Calculated properties

formula & symmetry & theory & result & experiment \\
\hline
MnAlO4 & #109 & r2SCAN+U & magnitude of e²qQ/h at the Al site 2.05 MHz; highest zero-field quadrupole resonance frequency of the Al nuclei 0.592 MHz & - \\
BI3 & P63/m & r2SCAN+rVV10 & magnitude of e²qQ/h at the I site 1155 MHz; highest zero-field quadrupole resonance frequency of the I nuclei 333 MHz & - \\
CaMn(CO3)2 & R-3 & r2SCAN+U & magnitude of e²qQ/h at the O site 7.60 MHz; highest zero-field quadrupole resonance frequency of the O nuclei 2.03 MHz & - \\
Lu2MgCrO6 & #2 & r2SCAN+U & magnitude of e²qQ/h at the Mg site 7.40 MHz; highest zero-field quadrupole resonance frequency of the Mg nuclei 2.17 MHz; V_zz at the Cr nucleus -9.46 ×10²¹ V/m²; EFG asymmetry (Cr) 0.11; magnitude of e²qQ/h at the Cr site 34.3 MHz; highest zero-field quadrupole resonance frequency of the Cr nuclei 17.2 MHz & - \\
KAsH & #12 & r2SCAN & magnitude of e²qQ/h at the As site 272 MHz; highest zero-field quadrupole resonance frequency of the As nuclei 139 MHz; V_zz at the H nucleus 1.33 ×10²¹ V/m²; EFG asymmetry (H) 0.14; magnitude of e²qQ/h at the H site 0.092 MHz; highest zero-field quadrupole resonance frequency of the H nuclei 0.072 MHz & - \\
InGa2F9 & #150 & r2SCAN & magnitude of e²qQ/h at the Ga site 2.25 MHz; highest zero-field quadrupole resonance frequency of the Ga nuclei 1.13 MHz & - \\
CsNaSnBr6 & P312 & r2SCAN+rVV10 & magnitude of e²qQ/h at the Na site 0.658 MHz; highest zero-field quadrupole resonance frequency of the Na nuclei 0.329 MHz; V_zz at the Sn nucleus -0.45 ×10²¹ V/m²; EFG asymmetry (Sn) 0.00; V_zz at the Br nucleus 38.8 ×10²¹ V/m²; EFG asymmetry (Br) 0.14 & - \\
AlB2-type CaGa2 & P6/mmm & r2SCAN & magnitude of e²qQ/h at the Ga site 22.1 MHz; highest zero-field quadrupole resonance frequency of the Ga nuclei 11.0 MHz & CaGa2 (P63/mmc): quadrupole coupling 18.3 MHz (for Ga, for ⁶⁹Ga, by nuclear magnetic resonance, on a powder) \\
Ba2Mn2Sb2O & #194 & r2SCAN+rVV10 & magnitude of e²qQ/h at the Sb site 114 MHz; highest zero-field quadrupole resonance frequency of the Sb nuclei 34.3 MHz; V_zz at the O nucleus 4.40 ×10²¹ V/m²; EFG asymmetry (O) 0.03; magnitude of e²qQ/h at the O site 2.72 MHz; highest zero-field quadrupole resonance frequency of the O nuclei 0.817 MHz & - \\
BaZnGa2Sn & #44 & r2SCAN & magnitude of e²qQ/h at the Zn site 5.92 MHz; highest zero-field quadrupole resonance frequency of the Zn nuclei 1.73 MHz; V_zz at the Sn nucleus -15.0 ×10²¹ V/m²; EFG asymmetry (Sn) 0.35 & - \\
Zr2NbAu & P4/mmm & r2SCAN & magnitude of e²qQ/h at the Nb site 75.7 MHz; highest zero-field quadrupole resonance frequency of the Nb nuclei 12.6 MHz & - \\
CaMgZnF6 & #163 & r2SCAN & magnitude of e²qQ/h at the Mg site 1.62 MHz; highest zero-field quadrupole resonance frequency of the Mg nuclei 0.487 MHz; V_zz at the Zn nucleus 1.37 ×10²¹ V/m²; EFG asymmetry (Zn) 0.00; magnitude of e²qQ/h at the Zn site 4.05 MHz; highest zero-field quadrupole resonance frequency of the Zn nuclei 1.21 MHz & - \\